DFT results

PBEsol run on Ti3VC2N2 (Cm) finished: DOS within ~0.2 eV of EF = 0.412 states/eV per atom
PW91 run on rhombohedral Hf4NbC5 (R-3m, rhombohedral), on the lattice of Ta4NbC5 finished: DOS within ~0.2 eV of EF = 0.224 states/eV per atom
GFN1-xTB (tight binding) run on Ge3C (P-4m2), -1.2% biaxial strain in the (110) plane finished: DOS within ~0.2 eV of EF = 0.011 states/eV per atom, strain-induced change in total energy = 2.541 meV per atom, average in-plane stress (tensile positive) = -1.955 GPa
r2SCAN run on orthorhombic NbTaRuCo5 (Pmm2, orthorhombic), at 7.5 GPa finished: DOS within ~0.2 eV of EF = 0.770 states/eV per atom
r2SCAN run on NaZn2 (Fd-3m), at 2.5 GPa (remark: doubtful) finished: DOS within ~0.2 eV of EF = 0.298 states/eV per atom
PBEsol run on tetragonal BaMoO2S (P4/mmm, tetragonal), on the lattice of SrMoO2S finished: DOS within ~0.2 eV of EF = 0.478 states/eV per atom
PBEsol run on rock-salt ZnTe (Fm-3m), on the lattice of MnTe finished: DOS within ~0.2 eV of EF = 0.479 states/eV per atom, mean magnitude of the group velocity on the Fermi surface = 6.858 10⁵ m/s
SCAN run on tetragonal ZrRuPtSi2 (I-4m2, tetragonal) finished: DOS within ~0.2 eV of EF = 0.334 states/eV per atom
LDA run on orthorhombic Pb3Si5 (Amm2, orthorhombic), +3.6% shear strain between [001] and [010] finished: DOS within ~0.2 eV of EF = 0.261 states/eV per atom
LDA run on B1 HfN finished: DOS within ~0.2 eV of EF = 0.285 states/eV per atom, mean magnitude of the group velocity on the Fermi surface = 11.56 10⁵ m/s, Hill shear modulus = 176.8 GPa, Hill-averaged Young's modulus = 444.5 GPa, elastic stiffness constant C11 = 685.7 GPa, elastic stiffness constant C12 = 115.5 GPa; vs experiment: shear modulus 174 GPa (rock salt), Young's modulus 530 GPa (fcc), C11 679 GPa (295 K, neutron scattering), C12 119 GPa (rock salt)
PBE run on tetragonal HfRuN2 (P4/mmm, tetragonal) finished: DOS within ~0.2 eV of EF = 0.676 states/eV per atom, mean magnitude of the group velocity on the Fermi surface = 3.259 10⁵ m/s, degree of spin polarisation around EF = -31.45 %, maximum local spin moment = 0.379 μ_B
PBEsol run on cubic Si7C (P-43m, cubic), +1.8% shear strain between [110] and [001] finished: DOS within ~0.2 eV of EF = 0.064 states/eV per atom, strain-induced change in total energy = 1.494 meV per atom, shear stress τ = 1.534 GPa
PBE run on cubic MoOs2Al (Fm-3m, cubic) finished: DOS within ~0.2 eV of EF = 0.579 states/eV per atom, mean magnitude of the group velocity on the Fermi surface = 3.692 10⁵ m/s
PBEsol run on trigonal In2CuSn (P3m1, trigonal) finished: DOS within ~0.2 eV of EF = 0.481 states/eV per atom, mean magnitude of the group velocity on the Fermi surface = 8.705 10⁵ m/s
r2SCAN run on tetragonal SrCaRu2O6 (P4/mmm, tetragonal), at 8 GPa (remark: doubtful) finished: DOS within ~0.2 eV of EF = 0.201 states/eV per atom, maximum local spin moment = 1.065 μ_B
r2SCAN run on alpha-Ti finished: DOS within ~0.2 eV of EF = 0.907 states/eV per atom, mean magnitude of the group velocity on the Fermi surface = 2.945 10⁵ m/s
AM05 run on orthorhombic VSnO4 (Cmmm, orthorhombic), +1.2% shear strain between [100] and [001] finished: DOS within ~0.2 eV of EF = 0.386 states/eV per atom, degree of spin polarisation around EF = 99.78 %, maximum local spin moment = 0.998 μ_B, strain-induced change in total energy = 0.641 meV per atom, shear stress τ = 1.542 GPa
r2SCAN run on monoclinic Ge2In2STe4 (Cm, monoclinic), at 8 GPa finished: DOS within ~0.2 eV of EF = 0.266 states/eV per atom
PBEsol run on cubic Zn3P2 (Pn-3m, cubic) finished: DOS within ~0.2 eV of EF = 0.130 states/eV per atom
PBEsol run on tetragonal Ge3Sn (P-4m2, tetragonal), +1% biaxial strain in the (100) plane finished: DOS within ~0.2 eV of EF = 0.079 states/eV per atom
r2SCAN run on tetragonal SrFeSiO2 (P4/mmm, tetragonal) finished: DOS within ~0.2 eV of EF = 0.355 states/eV per atom, degree of spin polarisation around EF = -8.98 %, maximum local spin moment = 2.930 μ_B
PBE run on zinc-blende TaC finished: DOS within ~0.2 eV of EF = 0.355 states/eV per atom, mean magnitude of the group velocity on the Fermi surface = 7.002 10⁵ m/s
PBEsol run on cubic Ca2WReO6 (Fm-3m, cubic) finished: DOS within ~0.2 eV of EF = 0.293 states/eV per atom
r2SCAN run on Zr2GeSi3 (C2) finished: DOS within ~0.2 eV of EF = 0.309 states/eV per atom